Computed values

Compound & Space group & System & Method & Remark & Result & expt. \\
\hline
intermetallic Na3Mg4Y & P4/mmm & - & DFT-r2SCAN & - & DOS near E_F (about ±0.2 eV) 0.627 states/eV per atom & - \\
intermetallic Ta2MoFe & Fm-3m & - & MN15-L & - & DOS near E_F (about ±0.2 eV) 0.348 states/eV per atom; avg. Fermi velocity v_F 4.060 10⁵ m/s & - \\
Al2CoCuRu2Ti2 & P-4m2 & - & DFT (LDA) & - & DOS near E_F (about ±0.2 eV) 0.515 states/eV per atom; VRH shear modulus G 90.61 GPa; VRH-averaged elastic modulus E 238.2 GPa; elastic constant C11 348.7 GPa; elastic constant C12 124.0 GPa; elastic constant C13 171.4 GPa & - \\
lanthanum nickel antimonide LaNiSb & P6_3/mmc & - & WC & - & DOS near E_F (about ±0.2 eV) 0.528 states/eV per atom & - \\
nickel boride Ni2B & I4/mcm & [001], [100] shear strain component = +4.5% & DFT-PBEsol & - & DOS near E_F (about ±0.2 eV) 0.610 states/eV per atom; E_strained − E_unstrained 5.290 meV per atom; shear stress σ_s 4.447 GPa & - \\
TaNbRu2Ir4 & Pmm2 & on the lattice of TaNbRu2Co4 & DFT-PBEsol & - & DOS near E_F (about ±0.2 eV) 0.529 states/eV per atom & - \\
intermetallic Ag5PdAl & P1 & - & DFT-r2SCAN & - & DOS near E_F (about ±0.2 eV) 0.297 states/eV per atom & - \\
lithium thulium sulfide LiTmS2 & R-3m & - & DFT-PBEsol & - & DOS near E_F (about ±0.2 eV) 2.178 states/eV per atom; avg. Fermi velocity v_F 0.579 10⁵ m/s; spin polarization ratio near the Fermi energy -92.97 %; largest atomic spin magnetic moment 1.659 μB & - \\
intermetallic RuSn2 & Fm-3m & - & v2-sregTM & - & DOS near E_F (about ±0.2 eV) 0.838 states/eV per atom; avg. Fermi velocity v_F 5.276 10⁵ m/s & - \\
technetium platinum oxide TcPt3O6 & Cmmm & ε_biax = +1.5% in the (010) plane & r²SCAN+SOC & - & DOS near E_F (about ±0.2 eV) 0.298 states/eV per atom; E_strained − E_unstrained 6.300 meV per atom; average in-plane stress (tensile positive) 5.948 GPa & - \\
lead magnesium zinc selenide Pb2MgZnSe4 & Pmmm & - & DFT-HSE06 & - & DOS near E_F (about ±0.2 eV) 0.084 states/eV per atom & - \\
titanium tin nitride Ti2SnN & P6_3/mmc & ε_biax = -2% in the (0001) plane & AM05 & - & DOS near E_F (about ±0.2 eV) 0.662 states/eV per atom & - \\
NiAuIn & Imma & -0.8% uniaxial strain along [010] & DFT-PBEsol & - & DOS near E_F (about ±0.2 eV) 0.481 states/eV per atom; E_strained − E_unstrained 0.299 meV per atom; longitudinal stress in uniaxial tension (+) or compression (−) -0.536 GPa & - \\
Pt2Se3 & R-3m & - & BEEF-vdW & - & DOS near E_F (about ±0.2 eV) 0.264 states/eV per atom & - \\
Mo2Cr3C2 & C2/m & - & DFT-HSE06 & doubtful: the average over energy may be far from the value at the Fermi level itself, and can even change the other way & DOS near E_F (about ±0.2 eV) 0.448 states/eV per atom & - \\
rubidium potassium mercury antimonide RbKHgSb & P-6m2 & - & TASK & - & DOS near E_F (about ±0.2 eV) 0.463 states/eV per atom & - \\
platinum indium germanide Pt5InGe & P4/mmm & - & HISS & - & DOS near E_F (about ±0.2 eV) 0.314 states/eV per atom; VRH shear modulus G 80.88 GPa; VRH-averaged elastic modulus E 216.4 GPa; elastic constant C11 304.6 GPa; elastic constant C12 202.1 GPa; elastic constant C13 170.3 GPa & - \\
CuSnZn2O4 & Imm2 & at 8 GPa & DFT (LDA) & - & DOS near E_F (about ±0.2 eV) 0.421 states/eV per atom & - \\
Ta5W3 & Im-3m & - & rev-vdW-DF2 & - & DOS near E_F (about ±0.2 eV) 0.924 states/eV per atom & - \\
barium lead arsenide BaPbAs & P2_1/m & keeping the BaSbAs lattice & DFT (LDA) & doubtful & DOS near E_F (about ±0.2 eV) 0.657 states/eV per atom & - \\
hafnium tantalum tin selenide HfTaSnSe6 & P3m1 & - & DFT (LDA) & - & DOS near E_F (about ±0.2 eV) 0.289 states/eV per atom & - \\
CuSbTe2 & Cmmm & - & DFT-r2SCAN & - & DOS near E_F (about ±0.2 eV) 0.440 states/eV per atom & - \\
θ-Ni2Si & - & - & DFT-r2SCAN & - & DOS near E_F (about ±0.2 eV) 0.549 states/eV per atom & - \\
Ag2Ni & P-3m1 & - & DFT-PBEsol & - & DOS near E_F (about ±0.2 eV) 0.687 states/eV per atom; avg. Fermi velocity v_F 4.422 10⁵ m/s; VRH shear modulus G 47.41 GPa; VRH-averaged elastic modulus E 128.2 GPa; elastic constant C11 231.2 GPa; elastic constant C12 114.0 GPa & - \\
Ag2BaGeSe4 & I-42m & keeping the BaAg2SiSe4 lattice & DFT (LDA) & - & DOS near E_F (about ±0.2 eV) 0.016 states/eV per atom & - \\
Al2Ga3N4P & R3m & +2.4% [0001] uniaxial strain & MS-B86bl & - & DOS near E_F (about ±0.2 eV) 0.073 states/eV per atom & - \\
orthorhombic PdSi & - & under uniaxial strain of +2.25% in the [010] direction, other dimensions fixed & DFT-PBEsol & - & DOS near E_F (about ±0.2 eV) 0.234 states/eV per atom; E_strained − E_unstrained 4.567 meV per atom; longitudinal stress in uniaxial tension (+) or compression (−) 4.448 GPa & - \\
Co2CuAl4 & I4/mmm & - & DFT-HSE06 & - & DOS near E_F (about ±0.2 eV) 0.387 states/eV per atom & - \\
cobalt boride Co2B & I4/mcm & - & PBEsol+SOC & - & DOS near E_F (about ±0.2 eV) 1.068 states/eV per atom; largest atomic spin magnetic moment 0.910 μB; largest absolute orbital contribution to an atom's magnetic moment 0.033 μB & ordered moment 0.8 μB (tetragonal CuAl2-type, for Co) \\
intermetallic Zr5NiZn4 & P4/mmm & ε_biax = +1.6% in the (001) plane & DFT-PBEsol & doubtful: the average over energy may be far from the value at the Fermi level itself, and can even change the other way & DOS near E_F (about ±0.2 eV) 0.760 states/eV per atom & - \\
rubidium rhenium hydride Rb3ReH6 & Fm-3m & - & DFT-PBEsol & - & DOS near E_F (about ±0.2 eV) 0.626 states/eV per atom; spin polarization ratio near the Fermi energy -100 %; largest atomic spin magnetic moment 0.705 μB & - \\
TaMoRu3Co3 & P-4m2 & +2.25% shear strain between [100] and [001] & TPSS & - & DOS near E_F (about ±0.2 eV) 0.907 states/eV per atom & - \\